Simulation summary

| compound | space group | case | theory | remark | result | experiment |
|---|---|---|---|---|---|---|
| tetragonal Hg3BeS4 (mercury beryllium sulfide) | #121 | temperature: 300, grain: 20, mass of: Hg, mass: 65.4 | Boltzmann equation in r2SCAN, with Hg's mass set to 65.4 | - | share of κ_lat due to interband phonon tunnelling at 300 K (r2SCAN, Boltzmann equation, mass substitution on one element) 25.22 %; r2SCAN BTE 4ph share of heat-carrying phonon scattering at T = 300 K with mass substitution on one element 42.0 %; κ-weighted median phonon MFP at 300 K with mass substitution on one element (Boltzmann transport, r2SCAN meta-GGA) 12.5 nm; lattice thermal conductivity along the a axis at 300 K from the Boltzmann transport equation in r2SCAN with the atomic mass of one element changed 1.03 W/mK; r2SCAN lattice thermal conductivity κ_lat in the b direction at 300 K from the Boltzmann transport equation with one element's mass altered 1.03 W/mK; r²SCAN Boltzmann transport lattice thermal conductivity κ_lat along c at 300 K with an artificial mass for one element 0.87 W/mK | - |
| NbFeSb | F-43m | - | r2SCAN meta-GGA | - | E_form -0.25 eV per atom | - |
| Tl2CeSe3 | P21/m | (10-2) surface | r2SCAN+rVV10 | - | E_surf 0.29 J/m² | - |
| BaCuSn2 | Cmcm | - | DFT-LDA | - | shear modulus μ 33 GPa; modulus of elasticity in tension 83 GPa | - |
| hexagonal ordered Ba1.5Sr1.5SbN | #194 | - | r2SCAN+rVV10 | - | E_form -1.14 eV per atom | - |
| chalcopyrite CuGaTe2 | - | - | DD-RSH-CAM with spin-orbit coupling | - | calculated electronic band gap 1.41 eV | band gap 1.24 eV (at about 300 K) |
| trigonal La3Ga5HfO14 (lanthanum gallium hafnium oxide) | #150 | - | r2SCAN meta-GGA | - | κ_L along a at 300 K (BTE, r2SCAN) 1.22 W/mK; lattice thermal cond. κ_latt ∥ b (T = 300 K, r2SCAN, Boltzmann eq.) 1.22 W/mK; κ_ph ∥ c (300 K, BTE, r2SCAN) 1.72 W/mK; phonon MFP at 50% of cumulative κ_L at 300 K from the Boltzmann transport equation with r2SCAN 7.1 nm; average lattice thermal conductivity κ_L at 300 K without isotope scattering (Boltzmann transport equation, r2SCAN) 1.40 W/mK; Γ_4ph/Γ_total of heat-carrying phonons at 300 K (r2SCAN, BTE) 17.5 % | - |
| tetragonal Sn4Se4Br | #87 | - | r2SCAN+rVV10, from the optical spectrum | - | intraband plasma energy ħω_p 3.04 eV | - |
| MgBe2Se3 | Cmc21 | - | r2SCAN+rVV10 | - | calculated electronic band gap 3.96 eV | - |
| rhombohedral CrB2 (chromium boride) | #166 | - | r2SCAN meta-GGA | the magnetic order is undecided | magnetic moment 0.00 Bohr magnetons per atom | - |
| tetragonal ordered GaSb0.5P0.5 | #122 | - | r2SCAN meta-GGA | - | E_form -0.34 eV per atom | - |
| monoclinic ordered CdSnSb0.5P1.5 | #5 | - | r2SCAN+rVV10 | - | largest eigenvalue of κ_lat (r2SCAN, phonon BTE, T = 300 K) 9.25 W/mK; gain in phonon thermal conductivity at 300 K on removing isotope scattering (r2SCAN with a dispersion correction) 2.18 % | - |
| tetragonal Mg2ZrSn intermetallic | #129 | - | r2SCAN meta-GGA | - | magnetic moment 0.00 Bohr magnetons per atom | - |
| orthorhombic KBrO4 | #62 | - | HSE06, of the electrons alone, at long wavelengths | - | birefringence 0.003; refraction index 1.486 | - |
| rhombohedral NaLa6OsI12 (sodium lanthanum osmium iodide) | #148 | - | HSE06 hybrid DFT | - | magnetic moment 0.00 Bohr magnetons per atom | - |
| Y2Sc2Ga2O | I4/mmm | - | r2SCAN meta-GGA | - | bulk modulus B_0 87 GPa | - |
| Sc5Bi4Te | I4/m | - | r2SCAN+rVV10 | - | Drude plasma frequency for E ∥ a 3.00 eV; b-axis plasma frequency 3.00 eV; c-axis plasma frequency 3.04 eV; intraband plasma frequency maximised over crystal directions 3.04 eV | - |
| SrCu2 | P6/mmm | spin-orbit: if heavy | r2SCAN meta-GGA | - | ρ(300 K) for 8 nm × 8 nm wire (r2SCAN, SOC-corrected where applicable) 16.8 uOhm cm | - |
| orthorhombic LaNi3In6 intermetallic | #59 | - | r2SCAN meta-GGA | - | volume 20.1 Å³/atom | volume 20.12 Å³/atom (diffraction) |
| tetragonal TiGe2O6 | #136 | - | r2SCAN+U+rVV10 | - | magnetic moment 0.00 Bohr magnetons per atom | - |
| HoScO3 | Pnma | - | r2SCAN meta-GGA | - | density ρ 7.08 g cm⁻³; energy relative to the most stable decomposition products 21 meV/atom | - |
| monoclinic ordered Ba0.2Sr0.8O | #12 | - | Boltzmann equation in r2SCAN | - | Wigner coherence term as a fraction of the total lattice thermal conductivity at 300 K (r2SCAN, Boltzmann transport) 8.62 %; lattice thermal conductivity anisotropy κ_max/κ_min at 300 K (r2SCAN) 1.55; smallest principal value of the lattice thermal conductivity tensor at 300 K calculated with the r²SCAN functional 3.23 W/mK; mean relative phonon linewidth at 300 K (r2SCAN) 3.8 %; average lattice thermal conductivity at 300 K from the Boltzmann transport equation with r2SCAN 4.16 W/mK | - |
| zinc blende CdSe | #216 | - | r2SCAN+rVV10 | - | κ_L along a at 300 K (BTE, r2SCAN) 7.07 W/mK; lattice thermal cond. κ_latt ∥ b (T = 300 K, r2SCAN, Boltzmann eq.) 7.07 W/mK; κ_ph ∥ c (300 K, BTE, r2SCAN) 7.07 W/mK; phonon MFP at 50% of cumulative κ_L at 300 K from the Boltzmann transport equation with r2SCAN 145.5 nm; average lattice thermal conductivity κ_L at 300 K without isotope scattering (Boltzmann transport equation, r2SCAN) 7.30 W/mK; 4ph share of heat-carrying phonon scattering at T = 300 K in vdW-corrected r2SCAN 42.2 % | CdSe (hexagonal, P63mc): thermal conductivity 6.9 W/(m K) (single crystal, along c, undoped); CdSe (hexagonal, point group 6mm, P63mc): thermal conductivity 6.2 W/(m K) (single crystal, in the basal plane, 293 K) |
| scheelite-type BaMoO4 | I41/a | (001) surface | r2SCAN+U | - | ionization energy 7.13 eV | - |
| cubic ordered Mg0.75Zn0.25Se | #215 | - | Boltzmann equation in r2SCAN | - | Wigner coherence term as a fraction of the total lattice thermal conductivity at 300 K (r2SCAN, Boltzmann transport) 1.00 %; highest-to-lowest directional ratio of lattice thermal conductivity κ_l at 300 K obtained by solving the BTE with r2SCAN force constants 1.00; smallest principal value of the lattice thermal conductivity tensor at 300 K calculated with the r²SCAN functional 16.21 W/mK; ⟨Γ/ω⟩ (phonon BTE, r2SCAN, 300 K) 0.75 %; average lattice thermal conductivity at 300 K from the Boltzmann transport equation with r2SCAN 16.21 W/mK | - |
| monoclinic La4Cu3MoO12 (lanthanum copper molybdenum oxide) | #11 | - | r2SCAN+U | the magnetic order is undecided | maximum on-site magnetic moment 0.62 μ_B; saturation magnetisation μ_0M_s 0.00 T; energy change from FM to the most stable non-FM ordering -42 meV per magnetic atom | - |
| trigonal In2HfF6 (indium hafnium fluoride) | #164 | - | HSE06+D3 | - | calculated E_g^dir 2.87 eV; density ρ 4.57 g cm⁻³; energy relative to the most stable decomposition products 63 meV/atom | - |
| tetragonal Ba2MgSi2O7 | #113 | - | r2SCAN meta-GGA | - | density ρ 4.24 g cm⁻³; energy relative to the most stable decomposition products -18 meV/atom; energy of cohesion 6.14 eV per atom | Ba2MgSi2O7 (phase not stated): density 4.26 g/cm³ (Eu-doped) |
| tetragonal LiBeP (lithium beryllium phosphide) | #129 | bands: hse06, direction: fastest, kelvin: 300, field: 100, length: 50, screening: 0.0171 | ensemble Monte Carlo (on r2SCAN's valleys corrected by HSE06, with an input set by hand) | with an input chosen by hand | electron v_d,max 1.668 10⁷ cm/s; applied field needed to bring electrons to 90% of their highest drift velocity 27 kV/cm; field strength at which the electron drift velocity v_d peaks 42 kV/cm; (v_peak − v_d(2E_peak))/v_peak for electrons 23 %; v_drift (electrons, F = 100 kV/cm) 1.17 10⁷ cm/s; mean electron energy ⟨E⟩ (F = 100 kV/cm) 0.371 eV | - |
| tetragonal Zr3SnO8 (zirconium tin oxide) | #121 | - | r2SCAN meta-GGA | with a line 83% as strong at 415 cm⁻¹ | strongest IR peak position 521 cm-1 | - |
| trigonal AlSiCN | #156 | - | HSE06 hybrid DFT | - | E_form -0.86 eV per atom | - |
| triclinic Hf2ON2 | #1 | - | HSE06 hybrid DFT | - | calculated E_g^dir 3.29 eV; calculated band gap in the presence of spin-orbit coupling 3.08 eV; density ρ 10.48 g cm⁻³; energy relative to the most stable decomposition products 8 meV/atom | - |